Calculated properties

Experimentally, TeO2 (P41212) has a volume of 14.66 Å³/atom (diffraction). According to r2SCAN+rVV10, tellurium dioxide (TeO2) [C2/c] has an atomic volume of 15.3 Å³/atom.

At the r2SCAN+rVV10 level, B4 Er1 Ho1 Os2 [P2_1/m] shows an atomic volume of 12.1 Å³/atom.

At the DFT-PBEsol level, Ba1 Fe3 Ga3 [P2_1/m] shows an atomic volume of 17.4 Å³/atom.

According to hybrid DFT (HSE06), Ba2Si [Fm-3m] has an atomic volume of 42.6 Å³/atom.

At the DFT (r2SCAN) level, Ba1 Ca1 Mo1 O6 Sr1 [F-43m] shows an atomic volume of 14.4 Å³/atom.

According to DFT (r2SCAN), Ac3 B3 N1 [P-1] has an atomic volume of 21.2 Å³/atom.

At the r2SCAN+rVV10 level, B2 S1 Se1 [R3m] shows an atomic volume of 15.0 Å³/atom.

According to DFT (r2SCAN), PbLu15Ti16O56 [Cm] has an atomic volume of 11.6 Å³/atom.

According to DFT (r2SCAN), InSi54As18 [P-3m1] has an atomic volume of 22.9 Å³/atom.

At the DFT (r2SCAN) level, Pm2SeO6 [P21/c] shows an atomic volume of 13.0 Å³/atom.

According to r2SCAN+rVV10, As1 B3 P2 [Cmc2_1] has an atomic volume of 12.2 Å³/atom.

At the DFT (r2SCAN) level, RbMnZnAs2 [P42/mmc] shows an atomic volume of 24.6 Å³/atom.

In experiments on Se1 Ta2 (P4/nmm), the volume is 18.67 Å³/atom (diffraction). According to r2SCAN+rVV10, Se1 Ta2 [P4/ncc] has an atomic volume of 19.6 Å³/atom.

At the DFT (r2SCAN) level, Y6Mg23 [Fm-3m] shows an atomic volume of 24.8 Å³/atom.

At the DFT (r2SCAN) level, Cd3 Co3 Sc4 [P4/mmm] shows an atomic volume of 17.9 Å³/atom.

At the r2SCAN+rVV10 level, As1 S3 Sb1 [Pnma] shows an atomic volume of 23.7 Å³/atom.

At the DFT (r2SCAN) level, La7 Pt4 Sn2 [I4cm] shows an atomic volume of 28.6 Å³/atom.

At the hybrid DFT (HSE06) level, In1 La1 N2 [Pna2_1] shows an atomic volume of 18.3 Å³/atom.

At the hybrid DFT (HSE06) level, copper metavanadate (CuV2O6) [I-42d] shows an atomic volume of 14.5 Å³/atom.

When CrPt3 (Pm-3m) is measured, the volume is 14.52 Å³/atom (diffraction). At the DFT (r2SCAN) level, L12 CrPt3 [Pm-3m] shows an atomic volume of 14.8 Å³/atom.

At the DFT (r2SCAN) level, Hf1 O8 Sc1 Si1 V1 [I-4m2] shows an atomic volume of 11.2 Å³/atom.

When MgO (Fm-3m) is measured, the volume is 9.34 Å³/atom (diffraction). At the DFT (r2SCAN) level, MgO [R-3m] shows an atomic volume of 9.3 Å³/atom.

At the r2SCAN+rVV10 level, O6 Pd1 Pt1 Sr2 [P2_1/m] shows an atomic volume of 13.5 Å³/atom.

Measurements on Co2P (Pnma) find a volume of 10.92 Å³/atom (diffraction). According to DFT (r2SCAN), orthorhombic dicobalt phosphide has an atomic volume of 10.6 Å³/atom.

According to DFT (r2SCAN), Au2 C1 Zr2 [P-3m1] has an atomic volume of 17.6 Å³/atom.

As measured, Hf1 Rh1 (Pm-3m) has a volume of 16.80 Å³/atom (diffraction). According to DFT (r2SCAN), Hf1 Rh1 [Pmma] has an atomic volume of 17.2 Å³/atom.

At the r2SCAN+rVV10 level, Te6 Zr5 [P6_3/mmc] shows an atomic volume of 25.6 Å³/atom.

According to DFT (r2SCAN), Al2VO4 [P4122] has an atomic volume of 9.5 Å³/atom.

According to r2SCAN+U, Ni7 O10 Rh2 [P-1] has an atomic volume of 9.8 Å³/atom.

At the r2SCAN+rVV10 level, Ba1 O2 Y1 [R-3m] shows an atomic volume of 16.7 Å³/atom.

At the DFT (r2SCAN) level, Ge1 Sc2 Se1 [I4_1/amd] shows an atomic volume of 20.8 Å³/atom.

At the DFT (r2SCAN) level, Ga2 Ge1 Mg1 N4 [I-42m] shows an atomic volume of 11.6 Å³/atom.